Computed values

DFT-PBEsol predicts that Sr3PbF8 [Pm-3m] has an ε(0) of 10.3.

DFT-PBEsol gives ordered Sc0.25Ga0.25Al0.5N [R3m] an ε(0) of 32.1.

Experiment gives unstrained GaN (P63mc) a static permittivity of 9.3. DFT-PBEsol predicts that gallium mononitride (biaxial ε∥ = +1.6%, (11-20) plane) has an ε(0) of 10.8.

DFT-PBEsol gives YAlN2 [P3m1] an ε(0) of 12.4.

DFT-PBE predicts that CdPb3F8 [Pm-3m] has an ε(0) of 22.8.

Experimentally, BaSrMo2O8 (alloy, I41/a) has a static permittivity of 10.58 (95% dense, 295 K, dielectric measurement at 5 MHz). DFT-PBEsol gives BaSrMo2O8 [I-4] an ε(0) of 10.1.

DFT-PBEsol gives ordered NaInSe1.5S0.5 [Cm] (remark: doubtful) an ε(0) of 16.8.

DFT-PBEsol gives ordered Zn0.5Cd0.5Te [P-4m2] (remark: doubtful) an ε(0) of 12.2.

DFT-PBEsol predicts that InGaAlP3 [Imm2] has an ε(0) of 12.5.

When KBr (Fm-3m) is measured, the static permittivity is 4.8 (298 K, at 2 MHz). DFT-PBEsol predicts that rock salt potassium bromide [Fm-3m] has an ε(0) of 5.3.

DFT-PBEsol gives GaB2N2P [P3m1] (remark: doubtful) an ε(0) of 12.0.

DFT-PBEsol predicts that ordered LiZnAs0.5P0.5 [P-4m2] (superlattice, 1/1 stacking) (remark: doubtful) has an ε(0) of 16.4.